DFT results

## antiperovskite MgCo3C (Pm-3m)
DFT-HSE06 results
density of states within about 0.4 eV of the Fermi level: 0.479 states/eV per atom
spin polarisation near the Fermi level: -79.40 %
largest spin moment on one atom: 1.920 μB

## trigonal In3Cu3Ni4 (P-3m1, #164), point defect Au_Cu (6-fold site), sublattice concentration 1/9
SCAN results
density of states within about 0.4 eV of the Fermi level: 0.557 states/eV per atom

## cubic Sn2Ca6NS (Fm-3m, #225)
DFT-r2SCAN results
density of states within about 0.4 eV of the Fermi level: 0.485 states/eV per atom

## monoclinic Rh7Ba3B2 (C2/m, #12), neutral point defect V_Ba (20-fold site), calculated in a cell of 36 atoms
HISS results
density of states within about 0.4 eV of the Fermi level: 0.445 states/eV per atom

## monoclinic Mo2W4C3 (Cm, #8), neutral point defect Mo_W (site 3 of 3), calculated in a cell of 27 atoms
HSE12s results
density of states within about 0.4 eV of the Fermi level: 0.482 states/eV per atom

## monoclinic IrRh3Ge4 (Pm, #6)
r2SCAN+SOC results
density of states within about 0.4 eV of the Fermi level: 0.451 states/eV per atom

## AgInSe2 (R-3m), C substituting for Se, 12.5% C
DFT-PBEsol results
density of states within about 0.4 eV of the Fermi level: 0.448 states/eV per atom

## trigonal W2TaN3 (P3m1, #156)
MS0 results
density of states within about 0.4 eV of the Fermi level: 0.596 states/eV per atom

## tetragonal Ta2Se (P4/nmm, #129), point defect Ca_Ta (13-fold site), sublattice concentration 1/16
rVV10 results
density of states within about 0.4 eV of the Fermi level: 0.470 states/eV per atom

## HfVZrCrN4 (Pmm2)
DFT-HSE06 results
density of states within about 0.4 eV of the Fermi level: 0.127 states/eV per atom
spin polarisation near the Fermi level: -38.82 %
shear modulus (Hill average): 172.4 GPa
Young's modulus (Hill average): 416.8 GPa
highest zone-centre vibration of the computed cell: 607.6 cm⁻¹
largest spin moment on one atom: 2.602 μB

## trigonal Fe3LaSr2O9 (P-3m1, #164)
r2SCAN+rVV10 results
density of states within about 0.4 eV of the Fermi level: 0.218 states/eV per atom
spin polarisation near the Fermi level: -13.80 %
largest spin moment on one atom: 3.370 μB
observed: Fe3LaSr2O9 (P-3c1): ordered moment 2.53 μB (for Fe, 5 K, neutron powder diffraction)

## orthorhombic NiHf2Si3 (Fmmm, #69), point defect Ge_Si (site 1 of 2), sublattice concentration 1/18
DFT-r2SCAN results
density of states within about 0.4 eV of the Fermi level: 0.242 states/eV per atom